DFT results

According to DFT (r2SCAN), InTi5N4 [P-3m1] has a formation enthalpy of -1.61 eV per atom.
At the DFT (r2SCAN) level, chalcopyrite-type BeSiP2 shows a ρ_calc of 2.46 g/cm^3, an energy above the lowest-energy combination of other phases of -153 meV per atom and a cohesive energy per atom of 4.26 eV per atom.
According to r2SCAN+rVV10, Zn2SeS [R3m] has a cell volume per atom of 20.9 A^3/atom.
At the DFT (r2SCAN) level, Ta2WMo3 [#164] shows a cell volume per atom of 16.3 A^3/atom.
At the r2SCAN+U level, ilmenite-type LiTaO3 [#148] shows a cell volume per atom of 11.2 A^3/atom. Experiment gives LiTaO3 (R3c) a volume of 10.57 Å³/atom (293 K, diffraction).
According to DFT (r2SCAN), Ti4C3 [#65] has a cell volume per atom of 11.6 A^3/atom.
At the DFT (r2SCAN) level, ZnPt3O7 [#31] shows a bulk modulus B0 of 117 GPa.
According to Boltzmann equation in r2SCAN, Si4TeO11 [#167] (temperature: 300) has a mean phonon Γ/ω at 300 K (r2SCAN BTE) of 4.58 % and a r2SCAN BTE coherent share of κ_lat at 300 K of 38.43 %.
According to DFT (r2SCAN), NbVTc2 [#225] has a ρ_calc of 9.51 g/cm^3, an energy above the lowest-energy combination of other phases of 45 meV per atom, a cohesive energy per atom of 6.30 eV per atom and a density of states at the Fermi level of 0.37 per eV per atom.
At the G0W0@r2SCAN (with r2SCAN's spin-orbit coupling added) level, LiSn2N3 [#36] shows a calculated smallest direct gap from G0W0 with spin-orbit coupling of 2.10 eV and a lowest direct bandgap relative to the fundamental bandgap (one-shot GW with spin-orbit interaction) of 0.00 eV.
At the Boltzmann equation in r2SCAN level, Cs2ZnPb [Cmcm] (temperature: 300) shows a directionally averaged lattice contribution to the thermal conductivity at 300 K (DFT, r2SCAN) of 0.35 W m⁻¹ K⁻¹, a minimum over directions of the lattice thermal conductivity κl at 300 K from r2SCAN Boltzmann transport of 0.31 W m⁻¹ K⁻¹, a κL anisotropy (max/min) at 300 K from the r²SCAN phonon BTE of 1.26, a mean phonon Γ/ω at 300 K (r2SCAN BTE) of 5.60 % and a r2SCAN BTE coherent share of κ_lat at 300 K of 17.00 %.
According to r2SCAN+rVV10, RaHfSe3 [#12] has a formation enthalpy of -1.89 eV per atom.
According to DFT (r2SCAN), HfMoTe2S2 [#156] has a net magnetic moment μ of 0.00 μ_B/atom.
According to DFT (r2SCAN), Ti3InO [#63] has a net magnetic moment μ of 0.00 μ_B/atom.
According to DFT (r2SCAN), the (101) surface of CuZn2GaS4 [I-42m] has an E_surf of 0.64 J/m^2.
According to r2SCAN+U, with independent particles, CuPd3O6 [#65] has an extinction coefficient k of the film at 248 nm of 1.50 and a refractive index n of the film at 248 nm of 1.65.
According to r2SCAN+rVV10, zinc-blende GaSb has a κph,a (300 K, r2SCAN BTE) of 37.93 W m⁻¹ K⁻¹, a component of the lattice thermal conductivity tensor along b at 300 K (DFT-r2SCAN, BTE) of 37.93 W m⁻¹ K⁻¹, a c-axis κ_lat at 300 K from first-principles Boltzmann transport (r²SCAN) of 37.93 W m⁻¹ K⁻¹, a cutoff MFP giving half of the total lattice thermal conductivity at 300 K by the BTE with the r2SCAN meta-GGA of 482.8 nm, a lattice contribution to the thermal conductivity at 300 K (directional average, single isotope per element, r2SCAN + BTE) of 38.90 W m⁻¹ K⁻¹ and a proportion of heat-carrying phonon scattering due to four-phonon interactions in an r2SCAN BTE calculation at 300 K of 21.7 %. Measurements on it find a thermal conductivity of 36 W/(m K) (300 K, handbook value) and a thermal conductivity of 0.35 W/(cm K) (cubic, 298 K).
At the DFT (r2SCAN) level, NiPdSi2 [#26] shows an Ep,mid/Ep,max of the three principal plasma energies of 0.86, a total solar absorptance of a smooth, flat surface of 45 %, a daylight transmittance at a film thickness of 200 nm of 0.00 %, a plasmonic quality factor −ε1/ε2 at 555 nm of 0.00, a spectral reflectance at 555 nm of 49 % and a reflectance contrast between polarisations at 555 nm of 8 points.
At the DD-r2SCANH level, zinc-blende BeO shows a calculated energy band gap of 10.82 eV. Experiment gives BeO (wurtzite, P63mc) a band gap of 10.6 eV.
At the DFT (r2SCAN) level, the (100) Y4SiS3 surface [#139] shows an E_surf of 0.73 J/m^2.
According to DFT (r2SCAN), Ag2AsS3 [Cm] has a shear modulus of 14 GPa and a Young modulus of 39 GPa.
At the hybrid DFT (HSE06) level, Gd3Y5O12 [#1] shows a calculated energy band gap of 5.40 eV.
At the DFT (r2SCAN) level, TiCoB [#63] shows a net magnetic moment μ of 0.54 μ_B/atom.
According to DFT (r2SCAN), Li3Mn4CoNi4Ge4 [#215] has a formation enthalpy of -0.32 eV per atom.